{"formula": "HfS6Ti2", "sg": "C2/m", "xc": "rVV10", "V/N [Å³/atom]": 21}
{"formula": "Cs2GaH6Na", "sg": "Fm-3m", "xc": "HSE06 hybrid DFT", "calculated smallest valence-to-conduction band gap at the same k-point [eV]": 2.543}
{"formula": "Cd2Be2SSe3", "sg": "P3m1", "xc": "evGW@r2SCAN", "calculated smallest valence-to-conduction band gap at the same k-point [eV]": 2.544}
{"formula": "beta-cristobalite silicon(IV) oxide", "sg": "I-42d", "case": "+1.2% shear strain between [110] and [001]", "measured": "unstrained SiO2 (P42/mnm): optical gap = 8.75 eV (single crystal, 290 K, optical absorption threshold)", "xc": "MS2", "calculated smallest valence-to-conduction band gap at the same k-point [eV]": 6.244}
{"formula": "Li2Na2O4Sn", "sg": "C2/m", "case": "+1.5% uniaxial strain along [100]", "xc": "CAM-B3LYP", "calculated bandgap energy [eV]": 6.8}
{"formula": "Rb2LiAgThO4", "sg": "Cm", "xc": "SG4", "remark": "doubtful", "directionally averaged hole effective mass (harmonic mean) [m₀]": 3.047}
{"formula": "I3RbV", "sg": "P6_3/mmc", "xc": "DFT (PBEsol)", "remark": "not the ground state; doubtful", "CBM effective mass [m₀]": 0.74}
{"formula": "Ba2N4TiZr", "sg": "P4mm", "xc": "DFT (PBEsol)", "heat of formation [eV atom⁻¹]": -1.4}